Calculated properties

1. TaNbAu2 [P4/mmm]: r2SCAN meta-GGA direction-averaged Drude plasma frequency 6.365 eV, ab-plane unscreened plasma frequency 6.955 eV, c-axis unscreened plasma energy 4.982 eV, direction-averaged resistivity scaling figure of merit (ρ0λ) 8.552 10⁻¹⁶ Ω m², basal-plane ρλ 6.925 10⁻¹⁶ Ω m², out-of-plane (c-axis) ρλ product 16.13 10⁻¹⁶ Ω m²
2. La2In3Ge [Pmm2, orthorhombic]: DFT (PBEsol) direction-averaged Drude plasma frequency 3.253 eV, direction-averaged resistivity scaling figure of merit (ρ0λ) 22.68 10⁻¹⁶ Ω m²
3. δ-HfN, uniaxial [111] strain of +1.6%, laterally clamped: r2SCAN meta-GGA (remark: doubtful: the differences between the cells may be largely numerical noise or rounding) direction-averaged Drude plasma frequency 9.199 eV; vs measured: HfN (Fm-3m): plasma energy 7.3 eV (film, 295 K, Drude-Lorentz fit to published optical spectra)
4. AgInSn [R-3m]: DFT (PBEsol) direction-averaged Drude plasma frequency 7.088 eV, ab-plane unscreened plasma frequency 6.853 eV, c-axis unscreened plasma energy 7.537 eV, direction-averaged resistivity scaling figure of merit (ρ0λ) 10.97 10⁻¹⁶ Ω m², basal-plane ρλ 11.33 10⁻¹⁶ Ω m², out-of-plane (c-axis) ρλ product 10.30 10⁻¹⁶ Ω m²
5. Sc5Te [P4/mmm, tetragonal]: DFT (PBEsol) direction-averaged Drude plasma frequency 2.316 eV, ab-plane unscreened plasma frequency 2.345 eV, c-axis unscreened plasma energy 2.255 eV, direction-averaged resistivity scaling figure of merit (ρ0λ) 17.04 10⁻¹⁶ Ω m², basal-plane ρλ 15.43 10⁻¹⁶ Ω m², out-of-plane (c-axis) ρλ product 21.51 10⁻¹⁶ Ω m²
6. 1T-NiTe2 [P-3m1]: DFT (PBEsol) (remark: doubtful) direction-averaged Drude plasma frequency 5.357 eV, ab-plane unscreened plasma frequency 5.458 eV
7. PdIn2 [I4/mcm, tetragonal]: r2SCAN meta-GGA direction-averaged Drude plasma frequency 6.606 eV, ab-plane unscreened plasma frequency 6.983 eV, c-axis unscreened plasma energy 5.778 eV, direction-averaged resistivity scaling figure of merit (ρ0λ) 11.33 10⁻¹⁶ Ω m², basal-plane ρλ 10.63 10⁻¹⁶ Ω m², out-of-plane (c-axis) ρλ product 13.03 10⁻¹⁶ Ω m²
8. Hf2TiRh3 [P4/mmm, tetragonal]: DFT (PBEsol) (remark: doubtful: two programs disagree under PBEsol) direction-averaged Drude plasma frequency 4.716 eV, c-axis unscreened plasma energy 3.256 eV, direction-averaged resistivity scaling figure of merit (ρ0λ) 9.320 10⁻¹⁶ Ω m², out-of-plane (c-axis) ρλ product 17.71 10⁻¹⁶ Ω m²
9. GaBNSb [P3m1], +1.2% biaxial strain in the (0001) plane: r2SCAN meta-GGA (remark: doubtful) direction-averaged Drude plasma frequency 2.671 eV, ab-plane unscreened plasma frequency 2.993 eV, c-axis unscreened plasma energy 1.869 eV, out-of-plane (c-axis) ρλ product 85.13 10⁻¹⁶ Ω m²
10. MgSrRh4 [F-43m, cubic]: DFT (PBEsol) direction-averaged Drude plasma frequency 4.531 eV, direction-averaged resistivity scaling figure of merit (ρ0λ) 9.153 10⁻¹⁶ Ω m², Poisson's ratio νH in the Hill approximation 0.376, longitudinal wave velocity of the polycrystalline aggregate 4.808 km/s, aggregate shear-wave velocity VS 2.146 km/s, elastic-constant Debye temperature TD 279.6 K
11. LaInC [P4/nmm, tetragonal]: DFT (PBEsol) direction-averaged Drude plasma frequency 4.797 eV, ab-plane unscreened plasma frequency 5.543 eV, c-axis unscreened plasma energy 2.755 eV, direction-averaged resistivity scaling figure of merit (ρ0λ) 14.21 10⁻¹⁶ Ω m², basal-plane ρλ 11.03 10⁻¹⁶ Ω m², out-of-plane (c-axis) ρλ product 33.64 10⁻¹⁶ Ω m²
12. SrGa3Si [I4mm, tetragonal], lattice fixed to that of SrAl3Si: DFT (PBEsol) direction-averaged Drude plasma frequency 5.223 eV, ab-plane unscreened plasma frequency 6.042 eV, c-axis unscreened plasma energy 2.973 eV, direction-averaged resistivity scaling figure of merit (ρ0λ) 17.11 10⁻¹⁶ Ω m², basal-plane ρλ 13.66 10⁻¹⁶ Ω m², out-of-plane (c-axis) ρλ product 34.62 10⁻¹⁶ Ω m²
13. La3AuGa2 [P4/mmm, tetragonal]: r2SCAN meta-GGA direction-averaged Drude plasma frequency 3.657 eV, ab-plane unscreened plasma frequency 3.690 eV, c-axis unscreened plasma energy 3.591 eV, direction-averaged resistivity scaling figure of merit (ρ0λ) 17.19 10⁻¹⁶ Ω m², basal-plane ρλ 18.12 10⁻¹⁶ Ω m², out-of-plane (c-axis) ρλ product 15.59 10⁻¹⁶ Ω m²
14. YAu2Mg2 [I4/mmm, tetragonal]: DFT (PBEsol) direction-averaged Drude plasma frequency 5.870 eV, ab-plane unscreened plasma frequency 5.946 eV, c-axis unscreened plasma energy 5.716 eV, direction-averaged resistivity scaling figure of merit (ρ0λ) 10.84 10⁻¹⁶ Ω m², basal-plane ρλ 10.47 10⁻¹⁶ Ω m², out-of-plane (c-axis) ρλ product 11.64 10⁻¹⁶ Ω m²
15. Nb2Ag [I4/mcm, tetragonal], lattice fixed to that of Nb2Pd: DFT (PBEsol) direction-averaged Drude plasma frequency 3.745 eV, ab-plane unscreened plasma frequency 3.766 eV, c-axis unscreened plasma energy 3.704 eV, direction-averaged resistivity scaling figure of merit (ρ0λ) 11.82 10⁻¹⁶ Ω m², basal-plane ρλ 11.71 10⁻¹⁶ Ω m², out-of-plane (c-axis) ρλ product 12.06 10⁻¹⁶ Ω m²
16. TaRhCu4 [F-43m]: DFT (PBEsol) (remark: doubtful: two programs disagree under PBEsol) direction-averaged Drude plasma frequency 2.577 eV
17. In3TeIS [P3m1], on the lattice of In3TeSeS: r2SCAN meta-GGA direction-averaged Drude plasma frequency 3.719 eV, ab-plane unscreened plasma frequency 4.023 eV, c-axis unscreened plasma energy 3.020 eV, direction-averaged resistivity scaling figure of merit (ρ0λ) 22.84 10⁻¹⁶ Ω m², basal-plane ρλ 19.53 10⁻¹⁶ Ω m², out-of-plane (c-axis) ρλ product 34.54 10⁻¹⁶ Ω m²
18. LaYSbC2 [I4mm]: DFT (PBEsol) direction-averaged Drude plasma frequency 4.722 eV, ab-plane unscreened plasma frequency 5.702 eV, c-axis unscreened plasma energy 1.371 eV, direction-averaged resistivity scaling figure of merit (ρ0λ) 15.61 10⁻¹⁶ Ω m², basal-plane ρλ 10.77 10⁻¹⁶ Ω m², out-of-plane (c-axis) ρλ product 151.5 10⁻¹⁶ Ω m²
19. TiAu5 [P-62m, hexagonal], lattice fixed to that of ScAu5: r2SCAN meta-GGA direction-averaged Drude plasma frequency 4.499 eV, ab-plane unscreened plasma frequency 4.483 eV, c-axis unscreened plasma energy 4.530 eV, direction-averaged resistivity scaling figure of merit (ρ0λ) 11.35 10⁻¹⁶ Ω m², basal-plane ρλ 11.88 10⁻¹⁶ Ω m², out-of-plane (c-axis) ρλ product 10.41 10⁻¹⁶ Ω m²
20. BaAlZn2Ga2 [P-3m1, trigonal]: r2SCAN meta-GGA direction-averaged Drude plasma frequency 5.674 eV, ab-plane unscreened plasma frequency 6.499 eV, c-axis unscreened plasma energy 3.476 eV, direction-averaged resistivity scaling figure of merit (ρ0λ) 13.55 10⁻¹⁶ Ω m², basal-plane ρλ 10.74 10⁻¹⁶ Ω m², out-of-plane (c-axis) ρλ product 28.42 10⁻¹⁶ Ω m²
21. InAl2Sn [Fm-3m, cubic], lattice fixed to that of InGa2Sn: r2SCAN meta-GGA direction-averaged Drude plasma frequency 11.72 eV, direction-averaged resistivity scaling figure of merit (ρ0λ) 5.833 10⁻¹⁶ Ω m²
22. C15 NaPt2: DFT (PBEsol) direction-averaged Drude plasma frequency 5.390 eV, direction-averaged resistivity scaling figure of merit (ρ0λ) 13.02 10⁻¹⁶ Ω m²
23. ZrNiCu4 [F-43m, cubic], lattice fixed to that of ZrAuCu4: DFT (PBEsol) (remark: doubtful: two programs disagree under PBEsol) direction-averaged Drude plasma frequency 2.365 eV, direction-averaged resistivity scaling figure of merit (ρ0λ) 31.61 10⁻¹⁶ Ω m²
24. Y3N2 [R-3m], on the lattice of Sc3N2: r2SCAN meta-GGA (remark: doubtful: a control may not isolate what it is meant to, or may not be quite as described) direction-averaged Drude plasma frequency 3.078 eV, ab-plane unscreened plasma frequency 3.283 eV, c-axis unscreened plasma energy 2.619 eV, direction-averaged resistivity scaling figure of merit (ρ0λ) 15.55 10⁻¹⁶ Ω m², basal-plane ρλ 13.55 10⁻¹⁶ Ω m², out-of-plane (c-axis) ρλ product 22.09 10⁻¹⁶ Ω m²